Crystal, Symmetry, Case, Theory, Formation energy [eV per atom], observed
Ga₅CoU, "P4/mmm, No. 123", -, DFT (r2SCAN), -0.04, -
AlPdBa₂, "R3m, No. 160", -, optB86b-vdW, -0.45, -
Ir₈SiAs₂₃, "Pm, No. 6", -, DFT (r2SCAN), -0.48, -
Pt₆MnHf, "P4/mmm, No. 123", -, DFT (r2SCAN), -0.84, -
Zr₁₆O, "P3m1, No. 156", no spin, DFT (r2SCAN), -0.28, -
ZrSrSe₃, "Pnma, No. 62", -, r²SCAN+rVV10, -1.90, -
V₃Mg₂O₈, "P6₃mc, No. 186", -, r²SCAN+U, -2.64, -
Ga₂Pd₅Tb, "I4/mmm, No. 139", -, DFT (r2SCAN), -0.81, -
V₃DyBa₂O₁₁, "P2₁/c, No. 14", -, DFT (r2SCAN), -3.13, -
Cd₃Na₂Cl₈, "R-3m, No. 166", -, r²SCAN+rVV10, -1.64, -
Al₂Si₂O₉H₄, "Cc, No. 9", -, r²SCAN+D4, -2.46, "formation enthalpy = -4107 kJ/mol, or -2.504 eV/atom (powder, 298 K, drop-solution calorimetry in lead borate)"
ordered Mg₀.₆Hg₀.₄Se, "C2, No. 5", -, r²SCAN+rVV10, -0.95, -
Cu₄ScY₂Ge₄, "Immm, No. 71", -, DFT (r2SCAN), -0.65, -
NaSi, "C2/c, No. 15", -, r²SCAN+rVV10, -0.06, -
Y5Ir2, C2/c, -, DFT (r2SCAN), -0.69, -
Zr₃Sc₄O₁₂, "R-3, No. 148", -, DFT (r2SCAN), -3.71, -
Zr8N5, P-4m2, -, DFT (PBEsol), -1.53, -
NaTl-type GaLi, -, -, r²SCAN+rVV10, -0.36, formation enthalpy = -69 kJ/mol (by direct reaction calorimetry)
Hg4Te3S, P-4m2, -, DFT (r2SCAN), -0.19, -
CuGePS, "Pca2₁, No. 29", -, r²SCAN+rVV10, -0.28, -
AlSrSiH, "P3m1, No. 156", -, DFT (r2SCAN), -0.53, -
ZrCu₂Sr₂S₅, "C2/m, No. 12", -, DFT (r2SCAN), -1.65, -
TlPt₃As, "P4/nmm, No. 129", -, r²SCAN+rVV10, -0.12, -
Hf₂S, "P6₃/mmc, No. 194", -, r²SCAN+rVV10, -1.20, -
NiW₂P₃, "C2/m, No. 12", -, DFT (r2SCAN), -0.43, -
AuRh₃₆Ni₂₃La₁₂, "P-6m2, No. 187", -, DFT (r2SCAN), -0.36, -
VBiSr₂O₆, "Cmc2₁, No. 36", -, DFT (r2SCAN), -2.69, -
Si₂₄TeSe₄₇, "P1, No. 1", -, rev-vdW-DF2, -0.36, -
V2MoRe, Fm-3m, -, DFT (r2SCAN), -0.33, -
Al₄Cu₃Co, "Im-3m, No. 229", -, DFT (r2SCAN), -0.29, -
Nb₄PTe₄, "Pbam, No. 55", no spin, r²SCAN+rVV10, -0.72, -
Lu₄Ba₃O₉, "R3, No. 146", -, hybrid DFT (HSE06), -3.28, -